Benchmark for antiperovskite Ca3NSb

Lattice constant a
- calculated, GGA-PBEsol: 4.81 Å
- calculated, GGA-PBE: 4.873 Å
- expt.: 4.854 Å (powder X-ray diffraction)

Volume
- calculated, DFT-LDA: 21.43 Å³/atom
- calculated, PET-OMat-S (machine-learned potential): 23.12 Å³/atom
- calculated, AFQMC on the volume (with the RPA's size correction): 22.81 Å³/atom
- calculated, HSE06 hybrid DFT: 22.79 Å³/atom
- calculated, MACE-MPA-0+D3(BJ) (machine-learned potential): 22.15 Å³/atom
- calculated, MACE-MPA-0 (machine-learned potential): 23.07 Å³/atom
- calculated, PET-MAD-S 1.6 (machine-learned potential): 22.74 Å³/atom
- calculated, PET-OMAD-S+D3(BJ) (machine-learned potential): 21.16 Å³/atom
- calculated, r2SCAN meta-GGA: 22.77 Å³/atom
- calculated, GGA-PBE: 23.15 Å³/atom
- calculated, PBE+D3(BJ): 22.42 Å³/atom
- calculated, PET-OMAD-S (machine-learned potential): 22.14 Å³/atom
- calculated, optB88-vdW: 22.96 Å³/atom
- calculated, GGA-PBEsol: 22.26 Å³/atom
- expt.: 22.87 Å³/atom (diffraction)